First-principles data

Q: What does r²SCAN give for Fe$_2$NiSi (iron nickel silicide) (F$\bar{4}$3m)?
A: The cell length a is 5.624 angstrom, the density ρ is 7.412 g/cc and the average nearest-neighbor distance is 2.435 angstrom.
Experiment gives Fe2NiSi (F-43m) a = 5.671 Å (inverse Heusler, Hg2CuTi type, XRD refinement).

Task: estimate the GGA-PBEsol result for Sc$_2$AlN$_3$ (scandium aluminum nitride) (Pmmn).
Answer: cell length a 3.054 angstrom, cell parameter along the b axis 4.406 angstrom, c 9.166 angstrom, density ρ 4.279 g/cc and average nearest-neighbor distance 2.127 angstrom

Q: What does HSE give for LiBa$_4$CuC$_2$O$_{10}$ (I$\bar{4}$2m)?
A: The cell length a is 5.770 angstrom, the c is 15.26 angstrom, the density ρ is 5.255 g/cc, the average nearest-neighbor distance is 1.802 angstrom, the d$_{min}$(O–first shell) is 1.277 angstrom and the longest O–neighbour distance in the first coordination sphere is 1.842 angstrom.

Task: estimate the HSE result for Cs$_2$CaTe$_2$ (cesium calcium telluride) (Ibam).
Answer: cell length a 8.523 angstrom, cell parameter along the b axis 15.37 angstrom, c 7.772 angstrom, density ρ 3.660 g/cc, average nearest-neighbor distance 3.371 angstrom and Te–neighbour distance averaged over the 2 closest atoms 3.059 angstrom

Q: What does r²SCAN give for InGa3AlSb5 (R3m) (-2% biaxial strain in the (0001) plane)?
A: The cell length a is 4.316 angstrom, the c is 54.51 angstrom, the density ρ is 5.437 g/cc, the average nearest-neighbor distance is 2.656 angstrom, the d$_{min}$(Al–first shell) is 2.652 angstrom and the longest Al–neighbour distance in the first coordination sphere is 2.674 angstrom.

Q: What does HSE give for RbNaCdO2 (C2/m)?
A: The cell length a is 12.59 angstrom, the cell parameter along the b axis is 3.783 angstrom, the c is 9.173 angstrom, the density ρ is 4.657 g/cc, the average nearest-neighbor distance is 2.359 angstrom and the lattice angle β of the conventional cell is 124.4 °.

Q: What does HSE give for MgCd$_2$Se$_2$Te (Cm)?
A: The cell length a is 7.644 angstrom, the cell parameter along the b axis is 4.416 angstrom, the c is 10.79 angstrom, the density ρ is 4.873 g/cc, the average nearest-neighbor distance is 2.649 angstrom and the Cd–neighbour distance averaged over the 4 closest atoms is 2.701 angstrom.

Task: estimate the r²SCAN result for intermetallic Ta$_2$NbRu$_6$Pt$_3$ (C2/m) (at 2 GPa).
Answer: cell length a 9.451 angstrom, cell parameter along the b axis 5.530 angstrom, c 6.731 angstrom, density ρ 15.55 g/cc, average nearest-neighbor distance 2.736 angstrom and d$_{min}$(Nb–first shell) 2.738 angstrom

Task: estimate the r²SCAN result for CoNiAs (cobalt nickel arsenide) (P$\bar{6}$2m).
Answer: cell length a 6.030 angstrom, c 3.390 angstrom, density ρ 8.986 g/cc, average nearest-neighbor distance 2.300 angstrom and Co–neighbour distance averaged over the 11 closest atoms 2.596 angstrom

Q: What does r²SCAN give for intermetallic TaRh$_2$ (Cmcm) (-1.2% biaxial strain in the (010) plane)?
A: The cell length a is 3.756 angstrom, the cell parameter along the b axis is 12.20 angstrom, the c is 3.885 angstrom, the density ρ is 14.43 g/cc, the average nearest-neighbor distance is 2.657 angstrom and the d$_{min}$(Ta–first shell) is 2.630 angstrom.

Q: What does r²SCAN give for lithium peroxide (P$\bar{6}$2m)?
A: The cell length a is 5.303 angstrom, the c is 3.952 angstrom, the density ρ is 2.374 g/cc, the average nearest-neighbor distance is 1.764 angstrom, the d$_{min}$(O–first shell) is 1.514 angstrom and the longest O–neighbour distance in the first coordination sphere is 1.525 angstrom.
As measured, LiO (hexagonal, P63/mmc) has a density of 2.31 g/cm³ (298 K).

Q: What does r²SCAN give for InAu$_2$Sb (indium gold antimonide) (P1)?
A: The cell length a is 3.905 angstrom, the cell parameter along the b axis is 4.149 angstrom, the c is 5.607 angstrom, the density ρ is 11.86 g/cc, the average nearest-neighbor distance is 2.814 angstrom and the Sb–neighbour distance averaged over the 6 closest atoms is 2.878 angstrom.

Q: What does r²SCAN give for silicon (Ia$\bar{3}$) (at 8 GPa)?
A: The cell length a is 6.477 angstrom, the density ρ is 2.746 g/cc, the average nearest-neighbor distance is 2.307 angstrom, the d$_{min}$(Si–first shell) is 2.307 angstrom, the longest Si–neighbour distance in the first coordination sphere is 2.326 angstrom and the volume change is -7.365 %.
Experiment gives Si (Si-III (gamma), cubic, Ia-3) a density of 2.559 g/cm³ (metastable, after pressure release). Experiment gives Si (bc8, Ia-3) at ambient pressure a = 6.636 Å.

Q: What does r²SCAN give for ZnSiN2 (I-42d) (-0.5% biaxial strain in the (001) plane)?
A: The cell length a is 4.422 angstrom, the c is 8.345 angstrom, the density ρ is 4.946 g/cc, the average nearest-neighbor distance is 1.817 angstrom, the d$_{min}$(N–first shell) is 1.744 angstrom and the longest N–neighbour distance in the first coordination sphere is 1.744 angstrom.

Q: What does r²SCAN give for ordered AgBr$_{0.2}$I$_{0.8}$ (I4/mmm) (+1% biaxial strain in the (110) plane)?
A: The cell length a is 4.301 angstrom, the c is 30.47 angstrom, the density ρ is 6.641 g/cc, the average nearest-neighbor distance is 2.957 angstrom, the d$_{min}$(Br–first shell) is 2.903 angstrom and the longest Br–neighbour distance in the first coordination sphere is 3.071 angstrom.

Task: estimate the r²SCAN result for In$_2$AlGaAs$_2$Sb$_2$ (Pm) (+3% biaxial strain in the (001) plane).
Answer: cell length a 6.298 angstrom, cell parameter along the b axis 4.452 angstrom, c 8.533 angstrom, density ρ 4.996 g/cc, average nearest-neighbor distance 2.607 angstrom and d$_{min}$(In–first shell) 2.698 angstrom

Q: What does r²SCAN give for SrZn2Al2 (Fmmm)?
A: The cell length a is 6.017 angstrom, the cell parameter along the b axis is 6.024 angstrom, the c is 11.23 angstrom, the density ρ is 4.444 g/cc, the average nearest-neighbor distance is 2.723 angstrom and the Zn–neighbour distance averaged over the 5 closest atoms is 2.608 angstrom.

Q: What does r²SCAN give for intermetallic Li$_3$Tl (Fm$\bar{3}$m)?
A: The cell length a is 6.641 angstrom, the density ρ is 5.107 g/cc, the average nearest-neighbor distance is 2.876 angstrom, the d$_{min}$(Li–first shell) is 2.876 angstrom and the longest Li–neighbour distance in the first coordination sphere is 2.876 angstrom.
Experiment gives Li3Tl (Fm-3m) a = 6.671 Å (diffraction).

Q: What does r²SCAN give for In$_6$PSb$_5$ (C222) (at 2 GPa)?
A: The cell length a is 6.363 angstrom, the cell parameter along the b axis is 19.06 angstrom, the c is 6.365 angstrom, the density ρ is 5.715 g/cc, the average nearest-neighbor distance is 2.699 angstrom and the d$_{min}$(In–first shell) is 2.577 angstrom.

Q: What does r²SCAN give for ordered Cs$_{0.25}$K$_{0.75}$Cl (Cmmm)?
A: The cell length a is 9.218 angstrom, the cell parameter along the b axis is 12.99 angstrom, the c is 4.568 angstrom, the density ρ is 2.381 g/cc, the average nearest-neighbor distance is 3.182 angstrom and the K–neighbour distance averaged over the 6 closest atoms is 3.205 angstrom.

Q: What does GGA-PBEsol give for intermetallic TiAg$_3$ (P6$_3$/mmc)?
A: The cell length a is 5.774 angstrom, the c is 4.615 angstrom, the density ρ is 9.261 g/cc, the average nearest-neighbor distance is 2.840 angstrom, the d$_{min}$(Ag–first shell) is 2.840 angstrom and the longest Ag–neighbour distance in the first coordination sphere is 2.905 angstrom.

Task: estimate the r²SCAN result for bismuth oxytelluride (I4/mmm) (+1% uniaxial strain along [001]).
Answer: cell length a 3.980 angstrom, c 12.92 angstrom, density ρ 9.372 g/cc, average nearest-neighbor distance 2.563 angstrom, d$_{min}$(Bi–first shell) 2.341 angstrom and longest Bi–neighbour distance in the first coordination sphere 2.341 angstrom
In the lab, unstrained Bi2O2Te (tetragonal layered, I4/mmm) shows a = 3.98, c = 12.7 Å.

Task: estimate the r²SCAN result for FeB-type HfSi (Pnma).
Answer: cell length a 6.866 angstrom, cell parameter along the b axis 3.773 angstrom, c 5.225 angstrom, density ρ 10.14 g/cc, average nearest-neighbor distance 2.577 angstrom and Si–neighbour distance averaged over the 9 closest atoms 2.681 angstrom
In experiments on it, a = 6.889, b = 3.772, c = 5.223 Å (diffraction, on the paper's own axes) and the density is 10.27 g/cm³ (FeB type).

Task: estimate the r²SCAN result for Ga$_3$PAs$_2$ (I$\bar{4}$m2).
Answer: cell length a 3.957 angstrom, c 16.76 angstrom, density ρ 4.934 g/cc, average nearest-neighbor distance 2.413 angstrom, d$_{min}$(Ga–first shell) 2.386 angstrom and longest Ga–neighbour distance in the first coordination sphere 2.441 angstrom